Computed values

* MnCoNi2 (space group Pmmm), uniaxial strain ∥ [010]: +1.5%: PBEsol net magnetic moment μ 1.47 μB/atom
* Ba2TiNbO6 (space group P4/mmm), same cell size and shape as Sr2TiNbO6: PBE near-Fermi-level density of states (DOS, window half-width ≈ 0.2 eV) 0.188 states/eV per atom
* Hf3S5Se (space group P3m1): r²SCAN+rVV10 harmonic average of the effective mass of holes over crystal directions 0.329 mₑ
* MoCoSi (space group F-43m): PET-OMat-S (machine-learned potential) Hill-averaged shear modulus GH 66.33 GPa, E_Hill 176.9 GPa, single-crystal elastic constant C11 268.4 GPa, single-crystal elastic constant C12 130.9 GPa, single-crystal elastic constant C44 64.76 GPa, Poisson's ratio from the Hill-averaged bulk and shear moduli 0.333
* Cs2NaCoF6 (space group Fm-3m), uniaxial strain ∥ [111]: -1%: PET-OMat-S (machine-learned potential) energy relative to the unstrained structure 0.314 meV atom⁻¹, uniaxial stress (+ tensile, − compressive) -0.590 GPa
* CaCu2Si2 (space group I4/mmm), at 6 GPa: LDA lattice parameter a 3.900 Å, unit-cell edge length c 9.603 Å, volumetric mass density 5.079 g/cm^3, mean distance to the closest neighbouring atom 2.446 Å; vs experiment: CaCu2Si2 (I4/mmm) at ambient pressure: a = 4.04, c = 10 Å (diffraction)
* VW (space group R-3m): PBE V/N 15.2 A^3/atom
* antimony selenide (Sb2Se3) (space group Pnma), uniaxial strain ∥ [010]: +0.75%: LDA harmonic average of the effective mass of holes over crystal directions 0.375 mₑ
* umangite (Cu3Se2), +2% (001) biaxial strain: r2SCAN near-Fermi-level density of states (DOS, window half-width ≈ 0.2 eV) 0.836 states/eV per atom, energy relative to the unstrained structure 3.515 meV atom⁻¹, direction-averaged in-plane stress σip (positive for tension) 1.551 GPa
* Ge4SnSe5 (space group R-3m): PBE volumetric mass density 5.639 g/cm^3, mean distance to the closest neighbouring atom 2.857 Å, lattice parameter a 4.055 Å, unit-cell edge length c 49.89 Å, Ge-site bond length averaged over the 6 nearest neighbours 2.843 Å
* Cd5S2SeTe2 (space group R3m), +2% (0001) biaxial strain: MACE-MPA-0 (machine-learned potential) energy relative to the unstrained structure 5.606 meV atom⁻¹, direction-averaged in-plane stress σip (positive for tension) 1.404 GPa
* Ni2GeSi (space group Pmc2_1): SevenNet-l3i5 (machine-learned potential) ΔEf -0.40 eV per atom